Simulation summary

- B2 CsCl: DD-r2SCANH with spin-orbit coupling calculated bandgap 8.42 eV; vs measured: band gap = 8.3 eV (CsCl type, mostly low-temperature values)
- BiAuLi2 (P-3m1, No. 164): DFT (r2SCAN) net magnetization 0.00 μ_B/atom
- Rb2GeBr6 (Fm-3m, No. 225): DFT (r2SCAN) D_calc 4.08 g/cm3, energy relative to competing phases 21 meV per atom, cohesive energy of the solid 2.74 eV atom⁻¹
- CrCuTe2 (Fd-3m, No. 227): DFT (r2SCAN) net magnetization 0.78 μ_B/atom
- Fe3S4 (I-42m, No. 121): DFT (r2SCAN) ΔE_f -0.51 eV atom⁻¹
- Hg4CdS5 (C2): DD-RSH-CAM with spin-orbit coupling calculated bandgap 2.67 eV
- SnLaF7 (Pmmn, No. 59): DFT (r2SCAN) ΔE_f -3.46 eV atom⁻¹
- V3Ti2P3 (P6_3/mcm, No. 193): DFT (r2SCAN) mean atomic volume 13.4 Å^3/atom
- Ag2CsAs (I4_1/amd, No. 141): DFT (r2SCAN) bulk modulus B 27 GPa
- V2CrO5 (Cmc2_1, No. 36): r2SCAN+U ΔE_f -2.43 eV atom⁻¹
- TlPbF3 (P4/nmm): r2SCAN+rVV10 ΔE_f -2.29 eV atom⁻¹
- RaP2F12 (R-3m, No. 166): r2SCAN+rVV10 calculated smallest direct gap 8.37 eV
- BiCsF6 (R-3m, No. 166): DFT-PBE D_calc 4.35 g/cm3, energy relative to competing phases -225 meV per atom, cohesive energy of the solid 3.51 eV atom⁻¹
- BiCsO2 (C2/c, No. 15): G0W0 from r2SCAN (with r2SCAN's spin-orbit coupling added) calculated lowest direct energy gap at the G0W0 level including spin–orbit interaction 3.98 eV, calculated minimum direct gap minus fundamental gap from G0W0 with spin-orbit coupling 0.01 eV
- chalcopyrite GaLiTe2: r2SCAN+D4 ΔE_f -0.73 eV atom⁻¹
- Mo9Ba4S22 (Cm, No. 8): r2SCAN+rVV10 shear modulus of elasticity 21 GPa, modulus of elasticity in tension 56 GPa
- Mn2Sn (P63/mmc): DFT (r2SCAN) D_calc 7.13 g/cm3, energy relative to competing phases 45 meV per atom, cohesive energy of the solid 3.25 eV atom⁻¹, N(E_F) 0.51 per eV per atom
- FeRa3O5 (Ibam, No. 72): DFT (r2SCAN) O2 release energy 5.44 eV per molecule, mass loss as O2 in the first decomposition step 1.0 %
- CdCsP (P4/nmm, No. 129): r2SCAN+rVV10 shear modulus of elasticity 18 GPa, modulus of elasticity in tension 45 GPa
- SnAgSc (P6_3mc, No. 186): DFT (r2SCAN) mean atomic volume 21.5 Å^3/atom; vs measured: SnAgSc (P-62m): volume = 20.94 Å³/atom (293 K, diffraction)
- Li7Cr3O10 (Fddd): DFT (r2SCAN) net magnetization 0.25 μ_B/atom
- CaNa2Cl4 (Imma, No. 74): DFT (r2SCAN) mean atomic volume 27.3 Å^3/atom
- BeRbCl3 (C2/m, No. 12): r2SCAN+rVV10 net magnetization 0.00 μ_B/atom
- LuY2O4I (Amm2): hybrid DFT (HSE06) calculated smallest direct gap 5.58 eV, D_calc 6.47 g/cm3
- Bi6Mn5Lu (P-3m1, No. 164): DFT (r2SCAN) D_calc 8.35 g/cm3, energy relative to competing phases 201 meV per atom, cohesive energy of the solid 2.84 eV atom⁻¹, N(E_F) 0.36 per eV per atom
- BaSrI3 (Cmc21): r2SCAN+rVV10 ΔE_f -1.81 eV atom⁻¹
- CrCsI3 (P6_3/mmc, No. 194): DFT (r2SCAN) D_calc 4.79 g/cm3, energy relative to competing phases 7 meV per atom, cohesive energy of the solid 2.68 eV atom⁻¹, N(E_F) 0.14 per eV per atom
- FeVO4 (P2/c): DFT-PBE net magnetization 0.00 μ_B/atom
- EuI2 (P2_1/c, No. 14): r2SCAN+U, with Eu²⁺ and U = 5 eV E_g (r2SCAN+U, 4f electrons included) 3.44 eV
- Co5FeScP4 (Amm2, No. 38): DFT (r2SCAN) ΔE_f -0.69 eV atom⁻¹
- Pb2(SO4)F2 (C2/c): r2SCAN+rVV10 D_calc 7.11 g/cm3, energy relative to competing phases -2 meV per atom, cohesive energy of the solid 4.45 eV atom⁻¹; vs measured: density = 6.96 g/cm³ (grandreefite, single crystal, calculated from X-ray cell)
- Pt3MgB (P-62m, No. 189): DFT (r2SCAN) bulk modulus B 202 GPa